DFT results

Sc2AsTe [P63/mmc] was studied in PET-OMat-S (machine-learned potential) (remark: without LO-TO splitting), where its highest zone-center phonon frequency equals 252 cm-1.
InGaAs2 [Cm] (+1.5% biaxial strain in the (001) plane) was studied in DFT (r2SCAN), where its volume equals 26 Å³/atom.
AgCuCdSiTe4 [No. 82] was studied in DFT (r2SCAN), where its theoretical smallest direct gap equals 0.622 eV.
Within r²SCAN+rVV10, AgCuAl2O4 [No. 187] (+1% biaxial strain in the (0001) plane, other dimensions held) is found to have a theoretical band gap of 1.3 eV.
Within DFT (r2SCAN), C49 HfSi2 [No. 63] is found to have a volume of 16 Å³/atom. As measured, it has a volume of 16.23 Å³/atom (diffraction).
ScMnAsO [P4/nmm] was studied in HISS (remark: doubtful; without LO-TO splitting), where its highest zone-center phonon frequency equals 504 cm-1.
Within MS-B86bl, HfZrO4 [No. 119] (at 2.5 GPa) is found to have a volume of 14 Å³/atom.
Within hybrid DFT (HSE06), HfWS2Te2 [No. 156] is found to have a density of states within about 0.2 eV of the Fermi level of 0.228 states/eV per atom.
Within DFT (PBEsol), WRuRhPt [No. 47] is found to have a volume of 14 Å³/atom.
Within DFT (PBEsol), Ra4SrO5 [No. 87] is found to have an elastic Debye temperature of 243.0 K.
Ga4Te3Se [P3m1] (at 3 GPa) was studied in PET-OMat-S+D3(BJ) (machine-learned potential) (remark: without LO-TO splitting), where its highest zone-center phonon frequency equals 299 cm-1.
Ba2Au2Sn [No. 12] was studied in BEEF-vdW, where its volume equals 32 Å³/atom.
ScTiB4 [No. 191] (2 + 2 superlattice) was studied in DFT (r2SCAN), where its volume equals 9 Å³/atom.
Rh3Al [No. 139] was studied in DFT (PBEsol), where its volume equals 13 Å³/atom.
Mg3ZnS4 [No. 65] was studied in PBEsol on HSE06 bands + spin-orbit coupling, where its electron mobility at 300 K (mean over directions) equals 127.3 cm²/(V s).
InAl2NAs2 [No. 8] was studied in DFT (r2SCAN), where its mean distance from the As site to its first shell of neighbours equals 2.754 Å.
WCu5Al4 [No. 123] was studied in DFT (PBEsol), where its bulk modulus equals 155 GPa.
Within DFT (r2SCAN), WNb2C3 [No. 38] (on the lattice of WMo2C3) is found to have a density of states within about 0.2 eV of the Fermi level of 0.529 states/eV per atom, a Drude plasma energy (mean over directions) of 4.644 eV and a resistivity times mean free path, ρλ (mean over directions) of 9.991 10⁻¹⁶ Ω m².
Cs2CuAuO4 [No. 38] was studied in DFT (PBEsol), where its lowest optical phonon at the zone centre (negative if imaginary) equals 45.97 cm⁻¹.
Within LAK, LiHfIrGe [No. 216] is found to have a hole mass (harmonic mean over directions) of 0.607 m_e.
Within PET-MAD-S 1.6+D3(BJ) (machine-learned potential), MgHg3Se4 [No. 121] is found to have a formation energy of -0.5 eV/atom.
RhCoPd2As2 [No. 115] was studied in r²SCAN+rVV10, where its density of states within about 0.2 eV of the Fermi level equals 0.167 states/eV per atom.
NbW3 [No. 71] (at 8 GPa) was studied in DFT (r2SCAN), where its volume equals 16 Å³/atom.
Within rVV10, HgSiTe [P3m1] is found to have a density of states within about 0.4 eV of the Fermi level of 0.278 states/eV per atom and a highest zone-centre vibration of the computed cell of 232.4 cm⁻¹.
Within DFT (PBEsol), ZB GaAs is found to have a bulk modulus of 70 GPa. Measurements on it find a bulk modulus of 74.8 GPa (zincblende).
GaAl3Sb4 [No. 115] was studied in DFT (PBEsol), where its volume equals 29 Å³/atom.
Within DFT (PBEsol), Ta2SiGe [No. 10] is found to have a transverse speed of sound in a polycrystal of 2.588 km/s and an elastic Debye temperature of 342.5 K.
Within WC, Nb2MoRu [No. 225] is found to have a density of states within about 0.2 eV of the Fermi level of 0.541 states/eV per atom and a mean Fermi velocity of 3.570 10⁵ m/s.
Within r²SCAN+rVV10, SnVAsO6 [No. 149] (remark: not the ground state) is found to have a formation energy of -1.9 eV/atom.
In4N3Sb [No. 160] was studied in PET-OMat-S (machine-learned potential), where its lowest optical phonon at the zone centre (negative if imaginary) equals 22.24 cm⁻¹.
MgIrNiGa [No. 119] was studied in hybrid DFT (HSE06), where its volume equals 13 Å³/atom.
Within DFT (PBEsol), MgCdSi2SbP3 [No. 1] is found to have a bulk modulus of 68 GPa.